USnTe (P4/nmm): calculated and measured properties

### Volume
| source | value | notes |
|---|---|---|
| r2SCAN+rVV10 | 28.3 Å³/atom | calculated |
| DFT-PBEsol | 25.97 Å³/atom | calculated |
| experiment | 27.61 Å³/atom | diffraction |

### Density
| source | value | notes |
|---|---|---|
| DFT-PBEsol | 10.32 g/cm³ | calculated |
| r2SCAN+rVV10 | 9.47 g/cm³ | calculated |
| experiment | 9.7 g/cm³ | tetragonal, calculated from X-ray cell |